1. monoclinic NaSc2InS4 [P2/m]: r2SCAN+rVV10 formation energy -1.75 eV/atom
2. orthorhombic CoFeAlO4 [Imma]: PBE+U formation energy -2.07 eV/atom
3. CsTiTe2 [R-3m], no spin: r2SCAN meta-GGA cell volume per atom 32.8 Å³/atom
4. rhombohedral KAlH3 [R-3m]: r2SCAN meta-GGA formation energy -0.20 eV/atom
5. rhombohedral LaUN2 [R-3m]: DFT (PBE) magnetic moment per atom 0.22 μB/atom
6. cubic Au4Al [P213]: DFT (PBE) cell volume per atom 17.4 Å³/atom; vs measured: volume 16.59 Å³/atom (diffraction)
7. cubic Sr2Ge [Fm-3m]: r2SCAN+rVV10 cell volume per atom 36.8 Å³/atom; vs measured: Sr2Ge (Pnma): volume 33.67 Å³/atom (diffraction)
8. rhombohedral MoBr3 [R-3c]: r2SCAN+rVV10 maximum altermagnetic splitting ΔE_max 0.15 eV, average altermagnetic spin splitting 0.033 eV, altermagnetic (AM) stabilisation energy ΔE = min(E_non-AM) − min(E_AM) 9.8 meV per magnetic atom
9. LuPt2Ge2 [P4/nmm]: r2SCAN meta-GGA cell volume per atom 17.9 Å³/atom
10. tetragonal NaLaSe4 [P4/nbm]: r2SCAN+rVV10 magnetic moment per atom 0.00 μB/atom
11. tetragonal Sr2FeTiO6 [P4/mmm]: r2SCAN meta-GGA D_calc 5.38 g/cm3, decomposition energy ΔE_d (compound minus competing phases) 10 meV/atom, cohesive energy (E_coh) 5.86 eV/atom, electronic density of states at the Fermi level N(E_F) 0.09 per eV per atom
12. NaVS2 [Cm]: r2SCAN+rVV10 D_calc 3.25 g/cm3, decomposition energy ΔE_d (compound minus competing phases) -54 meV/atom, cohesive energy (E_coh) 4.40 eV/atom
13. hexagonal V2BeB3 [P63/mmc]: r2SCAN meta-GGA modulus of rigidity (G) 243.5 GPa, tensile modulus 558 GPa
14. rhombohedral CuCrS2 [R3m]: r2SCAN+rVV10, by a search for non-collinear orders M_tot (noncollinear) 0.00 μB per formula unit
15. orthorhombic LiCoP3O9 [P212121], element: Li: r2SCAN+U avg. E_bind of Li in the lattice 5.13 eV/atom, V_avg for 100% Li extraction 5.13 V, volume expansion on Li insertion, relative to the empty host -0.7 %, energy above competing phases after complete Li removal 18 meV/atom, mean Li extraction potential from full to zero Li content 5.13 V
16. monoclinic FePSe [P21/c]: r2SCAN+rVV10 magnetic moment per atom 0.00 μB/atom